Computed values

WMoIrCo (space group Pmmm), +2.4% biaxial strain in the (001) plane | PBEsol | cell volume per atom 14.1 Å3/atom
zirconium monosilicide (ZrSi) (space group Pm-3m) | PET-OMAD-S (machine-learned potential) | cell volume per atom 17.7 Å3/atom [lab value: ZrSi (Cmcm): volume 17.49 Å³/atom (diffraction)]
Li3Au (space group Fm-3m) | rMS-RPBEl | cell volume per atom 15.8 Å3/atom [lab value: volume 15.64 Å³/atom (diffraction)]
HfZrN (space group Pmn21) | r2SCAN+SOC | cell volume per atom 15.7 Å3/atom